First-principles data

Ga3B5N6As2 (Pmm2, orthorhombic) by rev-vdW-DF2 -> D(E) averaged from about 0.4 eV below to about 0.4 eV above EF 0.224 states/eV per atom
Cs2MoI3Br3 (P-3m1, trigonal) by rMGGAC -> D(E) averaged from about 0.4 eV below to about 0.4 eV above EF 0.404 states/eV per atom, spin polarization P close to the Fermi level 61.27 %, maximum local spin moment 1.845 Bohr magnetons
NiAg2Cu2Ir2 (P1, triclinic), 82% unlike-species pairs, Cm ordering by r²SCAN+rVV10 -> D(E) averaged from about 0.4 eV below to about 0.4 eV above EF 1.067 states/eV per atom
BaFePtP2 (F222, orthorhombic), [110] axis strained by -4.5%, remaining dimensions unchanged by HSE06 hybrid DFT -> D(E) averaged from about 0.4 eV below to about 0.4 eV above EF 0.372 states/eV per atom, maximum local spin moment 3.174 Bohr magnetons, strain energy Es 16.23 meV atom⁻¹, σ_uniaxial (tensile > 0) -5.822 GPa
triiron boride (Fe3B) (I-42m, tetragonal), (001) biaxial strain, ε = +3% by r2SCAN meta-GGA -> D(E) averaged from about 0.4 eV below to about 0.4 eV above EF 0.569 states/eV per atom, spin polarization P close to the Fermi level -34.75 %, maximum local spin moment 2.534 Bohr magnetons
VTi2NbO8 (Cmm2, orthorhombic) by GGA-PBEsol -> D(E) averaged from about 0.4 eV below to about 0.4 eV above EF 0.393 states/eV per atom, spin polarization P close to the Fermi level 73.36 %, maximum local spin moment 1.424 Bohr magnetons
Y2Hf3ZrRh6 (I4mm) by GGA-PBEsol -> D(E) averaged from about 0.4 eV below to about 0.4 eV above EF 0.784 states/eV per atom
C14 TaCo2 (P63/mmc), +3% uniaxial strain along [11-20] by GGA-PBEsol -> D(E) averaged from about 0.4 eV below to about 0.4 eV above EF 1.445 states/eV per atom, strain energy Es 11.64 meV atom⁻¹, σ_uniaxial (tensile > 0) 10.02 GPa
Fe2PdPtTe8 (C2/m, monoclinic), (001) biaxial strain, ε = +2% by DFT-LDA -> D(E) averaged from about 0.4 eV below to about 0.4 eV above EF 0.760 states/eV per atom, spin polarization P close to the Fermi level -30.92 %, maximum local spin moment 0.742 Bohr magnetons
lanthanum chromate(V) (LaCrO4) (I41/a, tetragonal), in the LaMoO4 lattice by BEEF-vdW -> D(E) averaged from about 0.4 eV below to about 0.4 eV above EF 0.370 states/eV per atom, spin polarization P close to the Fermi level 97.97 %, maximum local spin moment 0.926 Bohr magnetons
HfSnSe2Te2 (Pm) by rev-vdW-DF2 -> D(E) averaged from about 0.4 eV below to about 0.4 eV above EF 0.365 states/eV per atom
VPd4Au3 (Fmmm, orthorhombic), (001) biaxial strain, ε = -3% by vdW-DF2 -> D(E) averaged from about 0.4 eV below to about 0.4 eV above EF 0.788 states/eV per atom, maximum local spin moment 1.418 Bohr magnetons
Pt3TaTeSe7 (Pm, monoclinic) by optB88-vdW -> D(E) averaged from about 0.4 eV below to about 0.4 eV above EF 0.398 states/eV per atom
MnIn2Al6 (P-62c) by r2SCAN meta-GGA -> D(E) averaged from about 0.4 eV below to about 0.4 eV above EF 0.379 states/eV per atom, spin polarization P close to the Fermi level -4.49 %, maximum local spin moment 3.574 Bohr magnetons
Mn2FeNi9 (P-3m1, trigonal) by HISS -> D(E) averaged from about 0.4 eV below to about 0.4 eV above EF 0.207 states/eV per atom, spin polarization P close to the Fermi level -8.12 %, maximum local spin moment 4.065 Bohr magnetons
Fe7Pt2Co5 (P4/mmm, tetragonal) by GGA-PBEsol -> D(E) averaged from about 0.4 eV below to about 0.4 eV above EF 0.844 states/eV per atom, spin polarization P close to the Fermi level -53.77 %, maximum local spin moment 2.781 Bohr magnetons
YSb2 (P4/nmm) by HSE06 hybrid DFT -> D(E) averaged from about 0.4 eV below to about 0.4 eV above EF 0.464 states/eV per atom
NiSb4Te7 (P-3m1), at 6 GPa by optPBE-vdW (remark: doubtful: the average over energy may be far from the value at the Fermi level itself, and can even change the other way) -> D(E) averaged from about 0.4 eV below to about 0.4 eV above EF 0.465 states/eV per atom
Pt5Cu7 (Cmmm), on the lattice of Ni5Cu7 by GGA-PBEsol -> D(E) averaged from about 0.4 eV below to about 0.4 eV above EF 0.528 states/eV per atom, arithmetic mean of the Voigt and Reuss shear moduli 109.5 GPa, E_VRH 306.5 GPa, Poisson's ratio (Voigt–Reuss–Hill average) 0.400, longitudinal wave velocity of the polycrystalline aggregate 6.018 km s⁻¹, transverse acoustic velocity vT in polycrystalline form 2.460 km s⁻¹
spinel MgV2O4 (Fd-3m, cubic) by MGGAC (remark: not the ground state) -> D(E) averaged from about 0.4 eV below to about 0.4 eV above EF 0.493 states/eV per atom, spin polarization P close to the Fermi level 99.95 %, maximum local spin moment 1.859 Bohr magnetons [lab value: ordered moment 0.47 μB (for V, the component along c, at a low temperature, by neutron diffraction, on a single crystal)]
VTeS (P2/m), spins ferromagnetic by r²SCAN+D3(BJ) -> D(E) averaged from about 0.4 eV below to about 0.4 eV above EF 0.522 states/eV per atom, spin polarization P close to the Fermi level 67.34 %, maximum local spin moment 1.427 Bohr magnetons
Ga5Sb3N7As (P3m1), on the lattice of Ga5Al3N7As by r²SCAN+rVV10 -> D(E) averaged from about 0.4 eV below to about 0.4 eV above EF 0.148 states/eV per atom
Sc3TeS2 (P-3m1, trigonal) by vdW-DF -> D(E) averaged from about 0.4 eV below to about 0.4 eV above EF 0.618 states/eV per atom
Cu2Fe2TeO6 (C2/m, monoclinic) by SOGGA -> D(E) averaged from about 0.4 eV below to about 0.4 eV above EF 0.473 states/eV per atom, spin polarization P close to the Fermi level -9.05 %, maximum local spin moment 3.598 Bohr magnetons
MgCu5S5Se (P3m1), -0.75% biaxial strain in the (0001) plane by GGA-PBEsol -> D(E) averaged from about 0.4 eV below to about 0.4 eV above EF 0.650 states/eV per atom, strain energy Es 0.707 meV atom⁻¹, mean in-plane stress (negative in compression) -0.844 GPa
VCoGe (Pnma, orthorhombic) by OFR2 -> D(E) averaged from about 0.4 eV below to about 0.4 eV above EF 0.853 states/eV per atom
NbTeSe (P-3m1, trigonal) by rVV10 -> D(E) averaged from about 0.4 eV below to about 0.4 eV above EF 0.636 states/eV per atom, arithmetic mean of the Voigt and Reuss shear moduli 21.98 GPa, E_VRH 55.50 GPa, elastic stiffness constant C11 102.1 GPa, elastic stiffness constant C12 25.49 GPa, elastic stiffness constant C13 19.69 GPa
MnPt3Ni12 (P4/mmm) by r2SCAN meta-GGA -> D(E) averaged from about 0.4 eV below to about 0.4 eV above EF 0.988 states/eV per atom, spin polarization P close to the Fermi level -65.87 %, arithmetic mean of the Voigt and Reuss shear moduli 96.96 GPa, E_VRH 252.5 GPa, elastic stiffness constant C11 301.2 GPa, elastic stiffness constant C12 172.9 GPa
Pd7AgCuSn3 (Imm2) by HISS -> D(E) averaged from about 0.4 eV below to about 0.4 eV above EF 0.275 states/eV per atom
MgCrIn4Se8 (R3m, rhombohedral) by r2SCAN meta-GGA -> D(E) averaged from about 0.4 eV below to about 0.4 eV above EF 0.187 states/eV per atom, spin polarization P close to the Fermi level 51.92 %, maximum local spin moment 3.522 Bohr magnetons
HfZr2NbSe8 (P2/m) by DFT-LDA -> D(E) averaged from about 0.4 eV below to about 0.4 eV above EF 0.343 states/eV per atom
Hf4NiP (P4/mcc, tetragonal) by HSE06 hybrid DFT -> D(E) averaged from about 0.4 eV below to about 0.4 eV above EF 0.580 states/eV per atom